Simulation summary

compound, space group, case, method, remark, result, observed
InGa3AlP5, R3m, -, DFT (LDA), -, mean electron effective mass 0.13 m_e, -
Mo3SnS8, P-6m2, +1% (0001) biaxial strain, r2SCAN+D3(BJ), -, lattice constant a 3.307 Å; lattice constant c 24.40 Å; density 4.765 g/cm³; mean distance to the nearest neighbour 2.455 Å; shortest distance from Sn to its first shell of neighbours 2.515 Å; longest distance from Sn to its first shell of neighbours 2.515 Å, -
HfNb2N3, P-3m1, on the lattice of TiNb2N3, DFT-PBE, -, mean distance to the nearest neighbour 2.177 Å; mean distance from the Hf site to its 6 nearest neighbours 2.190 Å, -
B2NP, P-6m2, -, vdW-DF, without LO-TO splitting, highest zone-center phonon frequency 1306 cm-1, -
hafnium nitride (HfN), P63/mmc, +1.2% uniaxial deformation along [0001], DFT-PBEsol, -, volume 11 Å³/atom, unstrained HfN (Fm-3m): volume = 11.53 Å³/atom (diffraction)
RuPd2NiGe2, P-4m2, +1% biaxial strain in the (001) plane, DFT-PBEsol, -, "density of states within about 0.2 eV of the Fermi level 0.766 states/eV per atom; energy relative to the unstrained cell 1.616 meV/atom; mean in-plane stress, positive in tension 1.850 GPa", -
cesium hexafluorotitanate (Cs2TiF6), P-3m1, -0.75% (0001) biaxial strain, DFT-PBEsol, -, "energy relative to the unstrained cell 0.340 meV/atom; mean in-plane stress, positive in tension -0.375 GPa", -
cobalt aluminide (CoAl), Cm, -2% (010) biaxial strain, DFT-PBEsol, -, net magnetic moment 0.1 μB/atom, -
TlBiMo2O6, Pmm2, "+3% biaxial strain in the (100) plane, other dimensions held", r2SCAN+rVV10, -, mean distance to the nearest neighbour 2.132 Å; shortest distance from O to its first shell of neighbours 1.946 Å; longest distance from O to its first shell of neighbours 2.239 Å, -
InGaN2, P3m1, -1.5% uniaxial deformation along [1-100], GFN1-xTB (tight binding), without LO-TO splitting, highest zone-center phonon frequency 468 cm-1, -
TaGe2Sb, R3m, +2% (0001) biaxial strain, DFT-PBE, -, volume 22 Å³/atom, -
B1 silver bromide, -, -, DFT-r2SCAN, -, Poisson's ratio (Hill average) 0.399; longitudinal speed of sound in a polycrystal 3.033 km/s; transverse speed of sound in a polycrystal 1.246 km/s; elastic Debye temperature 145.2 K, "Poisson's ratio = 0.399 (rock salt, single crystal, 300 K, Hill average of measured single-crystal constants, ultrasonic pulse), longitudinal speed of sound = 2.9 km/s, Debye temperature = 144 K (298 K, calorimetric, fitted to room-temperature data)"